PET-OMAD-S (machine-learned potential) run on trigonal InGa2P2Bi (space group P3m1, trigonal) finished: bulk modulus K = 57 GPa
GW (G0W0 from PBE) run on hexagonal BN, +1% (0001) biaxial strain finished: calculated band gap E_g = 4.80 eV; vs observed: unstrained BN (hexagonal, P63/mmc): band gap 5.97 eV (single crystal)
HSE06 run on chalcopyrite CuAlSe2 finished: calculated band gap E_g = 1.77 eV; vs observed: band gap 2.67 eV (295 K)
AM05 run on Sr2Ru2N3F3 (space group Fmm2) finished: DOS within ~0.2 eV of E_F = 0.192 states/eV per atom
PBE+U run on tetragonal tungsten vanadium oxide WV2O6 (space group P42/mnm, tetragonal) finished: total magnetic moment per atom = 0.44 Bohr magnetons per atom
MEAM (force field) run on orthorhombic Mn-Fe compound MnFe7 (space group Cmmm, orthorhombic) (remark: without LO-TO splitting) finished: ω_max(Γ) = 273 cm-1
PBE run on rhombohedral indium aluminum gallium oxide In4Al3GaO12 (space group R3, rhombohedral) finished: heat of formation = -2.06 eV atom⁻¹
rSCAN run on orthorhombic yttrium niobium oxide YNbO4 (space group Cmmm, orthorhombic) (remark: doubtful: it includes the strain energy of another functional's geometry) finished: heat of formation = -3.25 eV atom⁻¹
PET-OMat-S (machine-learned potential) run on tetragonal iron gallium germanide Fe9Ga2Ge (space group I4/mmm, tetragonal) finished: minimum optical phonon frequency ω_min at the Γ point (imaginary modes negative) = 92.49 cm-1
PBE run on orthorhombic yttrium vanadium selenide YVSe4 (space group Cmc21, orthorhombic), under an applied pressure of 1.5 GPa finished: total magnetic moment per atom = 0.13 Bohr magnetons per atom
r2SCAN run on α-Sc, +0.75% (10-10) biaxial strain finished: minimum optical phonon frequency ω_min at the Γ point (imaginary modes negative) = 125.6 cm-1
SevenNet-l3i5 (machine-learned potential) run on monoclinic ordered Ga2Se1.5Te1.5 (space group P2/m, monoclinic) (remark: doubtful: it includes the strain energy of another functional's geometry) finished: heat of formation = -0.29 eV atom⁻¹